With vdW-DF3-opt2, we obtain for manganese distannide in I4/mcm a μ_spin(Mn) of 2.41 μ_B. Experiment gives it an ordered moment of 2.33 μB (for Mn, neutron diffraction).
With B3LYP, we obtain for alpha-antimony trioxide a calculated band gap of 5.06 eV. Experimentally, Sb2O3 (Fd-3m) has a band gap of 4.2 eV (senarmontite).
With revPBE, we obtain for alpha-gallium telluride (remark: it relaxed far from the starting structure) a V/N of 45.4 Å³/atom. As measured, it has a volume of 29.94 Å³/atom (diffraction).
Calculations on Mn₅Si₃O₁₂ garnet with PBE+U yield a V/N of 10.8 Å³/atom. Experimentally, it has a volume of 10.40 Å³/atom (diffraction).
With LDA, we obtain for tetragonal BiOI in P4/nmm a highest zone-centre mode frequency (LO/TO splitting included) of 490 cm^-1.
With HSE06 with spin-orbit coupling, we obtain for pyrite-type osmium disulfide in Pa3̄ (with r2SCAN cell and atomic positions) a calculated direct band gap of 0.75 eV.
Calculations on C40 vanadium disilicide in P6₄22 with PBE yield a ΔEf of -0.48 eV/atom. Measurements on it find a formation enthalpy of -112 kJ/mol (give or take 0.021, by high-temperature calorimetry).
With PBEsol, we obtain for lithium azide in C2/m a single-crystal elastic constant C33 of 143 GPa, a single-crystal elastic constant C44 of 3.7 GPa and a single-crystal elastic constant C66 of 20.1 GPa.
Calculations on rhombohedral Sb2Te3 in R-3m (on the r2SCAN+D4 structure) with r²SCAN yield a clamped-ion dielectric permittivity ε(∞) of 36.0. Measurements on Sb2Te3 (R-3m) find an electronic permittivity of 51 (in the basal plane).
With AM05, we obtain for GdIn₃ in Pm3̄m (remark: in its own antiferromagnetic order) a net magnetic moment μ of 0.00 μB per atom.
With B3LYP, we obtain for praseodymium hexaboride in Pm3̄m a ΔEf of -0.52 eV/atom.
With r2SCANh, we obtain for tetragonal TlInTe2 in I4/mcm an a-axis length of 8.648 Å and a length of lattice vector c of 7.276 Å. In experiments on TlInTe2 (I4/mcm), a = 8.494 Å.
With HSE06, we obtain for cadmium stannate in Pbam a calculated direct band gap of 2.12 eV.
Calculations on ZnCr2O4 in Fd-3m (on the r2SCAN+U structure) with HISS yield a calculated direct band gap of 5.90 eV.
With r²SCAN, we obtain for Ba₃ThSe₇ in Imm2 an a-axis length of 5.858 Å, a lattice parameter b of 12.574 Å and a length of lattice vector c of 9.602 Å.
Calculations on LuNiSi₃ in Cmmm with revPBE yield a ΔEf of -0.62 eV/atom.
Calculations on Tl2Te3 in Cc with vdW-DF3-opt2 yield a V/N of 34.6 Å³/atom. Experimentally, it has a volume of 32.91 Å³/atom (diffraction).
With LDA, we obtain for cubic zirconium tungstate in P2₁3 a V/N of 17.2 Å³/atom. In experiments on ZrW2O8 (P213), the volume is 17.44 Å³/atom (diffraction).
With PBE0, we obtain for rock-salt barium sulfide in Fm3̄m a V/N of 32.9 Å³/atom. When it is measured, the volume is 32.58 Å³/atom (diffraction).
Calculations on LaNi12B6 in Cmc21 with r2SCANh yield a V/N of 10.1 Å³/atom. Experimentally, it has a volume of 10.37 Å³/atom (diffraction).
Calculations on vanadium aluminum carbide MAX phase in P6₃/mmc with PBE yield a V/N of 12.0 Å³/atom.
With MS2, we obtain for smithsonite (zinc carbonate) a bulk elastic modulus of 133 GPa. As measured, it has a bulk modulus of 124 GPa (compression equation of state).
Calculations on orthorhombic bismuth sulfide with r2SCAN0 yield a ΔEf of -0.39 eV/atom. When it is measured, the formation enthalpy is -143.1 kJ/mol (bismuthinite).
With revPBE+D3, we obtain for PdCrO₂ in R3̄m an a-axis length of 2.884 Å and a length of lattice vector c of 18.349 Å. Experiment gives it a = 2.923, c = 18.093 Å (delafossite, 300 K, hexagonal setting, synchrotron X-ray powder diffraction).
Calculations on delta-molybdenum mononitride in P6₃mc with vdW-DF-cx yield a μ_spin(Mo) of 0.00 μ_B.
Calculations on Na₆Si₃OS₈ in P2₁/c with HSE06 yield a calculated band gap of 4.54 eV. In experiments on Na6Si3OS8 (monoclinic), the band gap is 3.57 eV.
Calculations on monoclinic CaSi₂O₅ with r2SCAN+rVV10 yield a ΔEf of -3.19 eV/atom. Measurements on CaSi2O5 (P-1) find a formation enthalpy of -2483 kJ/mol (by high-temperature oxide melt calorimetry).
With r2SCAN+rVV10, we obtain for copper diphosphide in P2₁/c an a-axis length of 5.754 Å, a lattice parameter b of 4.776 Å, a length of lattice vector c of 7.480 Å and a lattice angle β of 112.61 degrees. When it is measured, a = 5.8, b = 4.806, c = 7.526 Å (X-ray diffraction, on the paper's own axes).
With vdW-DF3-opt2, we obtain for orthorhombic perovskite lanthanum indate a ΔEf of -2.71 eV/atom.
With revPBE, we obtain for GaMo₄S₈ in F4̄3m an a-axis length of 9.885 Å. In experiments on it, a = 9.73 Å (single crystal, X-ray diffraction).
Calculations on half-Heusler DyNiSb with HSE06 yield an a-axis length of 6.304 Å. Measurements on it find a = 6.298 Å (powder).
Calculations on B2 IrAl in Pm3̄m with vdW-DF-cx yield a V/N of 13.4 Å³/atom.